Calculations on AgCuAl2 in R3m, #160 with r²SCAN yield a mean atomic volume of 14.9 A^3/atom.

With r²SCAN-L, we obtain for Hf2Ru in P-3m1, #164 a mean atomic volume of 18.4 A^3/atom.

With SOGGA, we obtain for Ta4C in I41/amd, #141 a mean atomic volume of 15.3 A^3/atom.

Measurements on unstrained PbO2 (Pbcn) find a volume of 13.49 Å³/atom (diffraction). Calculations on alpha-lead dioxide (uniaxial strain ε = -0.5% along [100]) with vdW-DF3-opt2 yield a mean atomic volume of 14.0 A^3/atom.

Calculations on Mg2HgSSe2 in P3m1 with N12 yield a mean atomic volume of 25.6 A^3/atom.

Calculations on Sr2MgZn in P4mm with HSE yield a mean atomic volume of 35.0 A^3/atom.

Calculations on LaZrAs2 in R-3m, #166 with GGA-PBEsol yield a mean atomic volume of 23.4 A^3/atom.

Calculations on MnFe2ZnN in P4/mmm, #123 (-1% isotropic strain within the (110) plane) with r²SCAN+rVV10 yield a mean atomic volume of 11.2 A^3/atom.

As measured, unstrained TmBi2O4Br (P4/mmm) has a volume of 16.95 Å³/atom (diffraction). Calculations on TmBi2O4Br in P4/mmm (+0.75% biaxial strain in the (001) plane) with GGA-PBEsol yield a mean atomic volume of 17.0 A^3/atom.

With GGA-PBEsol, we obtain for In4N3P in Cm, #8 a mean atomic volume of 17.5 A^3/atom.

When YN (Fm-3m) is measured, the volume is 14.50 Å³/atom (diffraction). Calculations on YN in P63/mmc with DFT-LDA yield a mean atomic volume of 16.4 A^3/atom.

Calculations on CuIrNi2Al4 in Pmm2, #25 with AM05 yield a mean atomic volume of 12.5 A^3/atom.

With GAM, we obtain for IrSiGe in Pmn21 a mean atomic volume of 16.3 A^3/atom.

Calculations on Pd3In in Pm-3m, #221 with r²SCAN yield a mean atomic volume of 16.1 A^3/atom.

With DFT-LDA, we obtain for HfNb2TiC4 in P2/m, #10 a mean atomic volume of 10.8 A^3/atom.

With SG4, we obtain for CdSnSb2 in I-42d, #122 (+2.4% isotropic strain within the (100) plane) a mean atomic volume of 34.7 A^3/atom.

With r²SCAN, we obtain for VFeF6 in R-3, #148 (+2% isotropic strain within the (0001) plane) a mean atomic volume of 13.0 A^3/atom.

With MS-PBEl, we obtain for ZrTaSi2 in P21/m, #11 a mean atomic volume of 16.3 A^3/atom.

Calculations on MgScCu3Ag in R3m, #160 with r²SCAN-L yield a mean atomic volume of 15.7 A^3/atom.

Calculations on GeAs2Te4 in R-3m (+1.2% biaxial strain in the (0001) plane) with r²SCAN+rVV10+SOC yield a mean atomic volume of 28.1 A^3/atom.

Calculations on Rb6OTe2 in P-3m1 with r²SCAN+D3(BJ)-ATM yield a mean atomic volume of 36.4 A^3/atom.

As measured, Li3N (P6/mmm) has a volume of 11.36 Å³/atom (diffraction). With PET-MAD-S 1.6+D3(BJ) (machine-learned potential), we obtain for Li3N in Pm-3m a mean atomic volume of 14.1 A^3/atom.

Calculations on CaPdAl6 in P4/mmm, #123 with r²SCAN+rVV10+SOC yield a mean atomic volume of 19.2 A^3/atom.

Calculations on TaRu2In in Fm-3m, #225 with r²SCAN+rVV10 yield a mean atomic volume of 15.7 A^3/atom.